We ran r2SCAN+SOC on a Sn$_{\mathrm{Al}}$ center in trigonal AlGe$_2$SbTe$_5$ [No. 156] (1 in 4) (remark: doubtful: it includes the strain energy of another functional's geometry) and found that its substitutional energy is 0.55 eV. We ran GGA-PBEsol on Y2ScInN4 [C2/m] and found that its cell length a is 10.92 Å, its lattice parameter b is 3.346 Å, its c-axis lattice parameter is 5.808 Å, its D$_{calc}$ is 6.251 g/cm3, its average nearest-neighbor distance ⟨d$_{NN}$⟩ is 2.318 Å and its cell angle beta (conventional cell) is 99.76 °. When ZrV3 [Fm-3m] is calculated with GGA-PBE, the bulk elastic modulus is 144 GPa. We ran r²SCAN on a 2D sheet of PdPtS$_2$SeTe (remark: doubtful) and found that its electron affinity χ is 3.76 eV. When Na4MgZnSi2O8 [P1] is calculated with HSE06@PBE, the calculated band-gap energy is 5.38 eV. When W2S3Se [Pmn21] is calculated with PBE+D3(BJ), the volume is 18.0 Å³ per atom. When rhombohedral AlInO$_6$Sc$_2$ [No. 146] is calculated with GGA-PBEsol, the mixing enthalpy with respect to R3 InSc$_3$O$_6$ and R3 InAl$_3$O$_6$ is 14.08 meV per atom. When a 2D sheet of tetragonal NiSe [No. 129] (1 layer) is calculated with optB86b-vdW (remark: doubtful), the workfunction is 5.06 eV. When a Si$_{\mathrm{Al}}$ center in monoclinic AgAlSSe [No. 9] (25% Si) is calculated with DFT-LDA, the calculated widest band gap in the vicinity of the Fermi level is 0.913 eV and the calculated E$_{LUMO}$ − E$_{HOMO}$ is 0.000 eV. When rhombohedral CPbSiTe [No. 160] is calculated with rVV10 (remark: doubtful: the gap is so narrow that the bands may be crossed or inverted), the calculated smallest direct gap is 0.408 eV. When a Vac$_{\mathrm{Ge}}$[0] center (site 2 of 3) in trigonal Ge$_3$Si$_8$Sn [No. 156] (36-atom cell) is calculated with rSCAN (remark: doubtful), the M$_{tot}$ per cell is 0.250 Bohr magnetons and the largest atomic spin magnetic moment is 0.026 Bohr magnetons. When the (010) surface plane of orthorhombic N$_6$Sc$_5$Y [No. 65] (20.4 Å film) is calculated with r²SCAN, the E$_{surf}$ is 1.51 J/m^2. We ran r²SCAN on TiVP4O14 [P1] and found that its E$_{form}$ is -2.55 eV per atom. When tetragonal AsCrFe [No. 129] is calculated with GGA-PBEsol (remark: doubtful), the bulk elastic modulus is 178 GPa. We ran Stillinger-Weber (force field) on trigonal Cd$_6$SeTe$_5$ [No. 157] and found that its bulk elastic modulus is 44 GPa. We ran GGA-PBEsol on monoclinic NbS$_4$Sn [No. 10] and found that its electronic DOS in a window of about ±0.2 eV centered on the Fermi energy is 0.434 states/eV per atom. We ran DFT-LDA on a Si$_{\mathrm{Co}}$[0] center (6-fold site) in cubic Co$_7$Si$_6$Zr$_4$ [No. 229] (34-atom cell) and found that its electronic DOS in a window of about ±0.4 eV centered on the Fermi energy is 0.653 states/eV per atom. We ran GGA-PBE on monoclinic GeHfN$_8$Si$_2$Sn$_2$ [No. 6] and found that its volume is 14.3 Å³ per atom. When monoclinic CHf$_5$N$_2$P$_2$ [No. 8] is calculated with PET-OMat-S (machine-learned potential), the volume is 14.5 Å³ per atom. We ran PET-OMAD-S (machine-learned potential) on the (010) surface plane of orthorhombic MgPbS$_2$ [No. 59] (8.5 Å film) and found that its E$_{surf}$ is 0.27 J/m^2. We ran GGA-PBEsol on tetragonal As$_2$Ba$_2$Mn$_3$O$_2$ [No. 119] and found that its cell length a is 4.048 Å and its c-axis lattice parameter is 19.85 Å. When a Vac$_{\mathrm{As}}$[0] center in tetragonal As$_2$Ni$_2$Sr [No. 139] (under +1.2% of biaxial strain in the (001) plane (on the ordered crystal's own axes), 25-atom cell) is calculated with GGA-PBE, the mean outward NN displacement Δr around the defect is 0.565 Å and the largest host-atom relaxation distance is 0.572 Å. We ran GGA-PBE on trigonal ordered Li$_9$Si$_{1.5}$Ge$_{2.5}$ [No. 156] and found that its electronic DOS in a window of about ±0.4 eV centered on the Fermi energy is 0.203 states/eV per atom and its mixing enthalpy with respect to P63/mmc Li$_9$Ge$_4$ and P63/mmc Li$_9$Si$_4$ is 3.312 meV per atom. We ran r2SCAN+D3(BJ) on the (11-20) surface of wurtzite MgSe [P63mc] (4.2 Å film) and found that its calculated band-gap energy is 3.74 eV. In the lab, bulk MgSe (zincblende, F-43m) shows a band gap of 4.0 eV. When InGaAl3N5 [R3m] is calculated with GGA-PBE, the calculated widest band gap in the vicinity of the Fermi level is 1.192 eV and the calculated E$_{LUMO}$ − E$_{HOMO}$ is 1.192 eV. When the (100) surface plane of monoclinic AlGa$_2$In$_3$P$_6$ [No. 5] (6.0 Å film) is calculated with GGA-PBEsol, the IP is 5.51 eV. When a 2D sheet of rhombohedral Bi$_2$GeTe$_4$ [No. 166] (1 layer) is calculated with rVV10, the electron affinity χ is 4.31 eV. When the (100) surface plane of ThCr2Si2-type Co$_2$ScSi$_2$ (7.5 Å film) is calculated with GGA-PBEsol, the E$_{surf}$ is 2.55 J/m^2. We ran GGA-PBEsol on TaCo2Al [P4/mmm] and found that its electronic DOS in a window of about ±0.4 eV centered on the Fermi energy is 0.733 states/eV per atom, its G$_{Hill}$ is 98.20 GPa, its isotropic Young's modulus in the Voigt–Reuss–Hill (VRH) scheme is 256.0 GPa, its elastic stiffness constant C$_{11}$ is 331.1 GPa, its elastic stiffness constant C$_{12}$ is 156.8 GPa and its elastic stiffness constant C$_{13}$ is 163.2 GPa. When Ga5P4As [R3m] is calculated with HSE, the calculated band-gap energy is 2.01 eV. In the lab, GaP0.8As0.2 (alloy, F-43m) shows a band gap of 2.06 eV (polycrystal, indirect, photovoltaic and luminescence). When a 2D sheet of monoclinic SSb$_4$SeTe$_4$ [No. 8] (1 layer) is calculated with PBE+D3(BJ), the average nearest-neighbor distance ⟨d$_{NN}$⟩ is 2.894 Å, the distance between the outermost atomic planes is 7.319 Å, the cell length a is 4.137 Å and the lattice parameter b is 7.169 Å. We ran AM05 on rhombohedral AgO$_3$Ta [No. 167] and found that its volume is 12.0 Å³ per atom. Experimentally, AgO3Ta (R3c) has a volume of 12.10 Å³/atom (diffraction).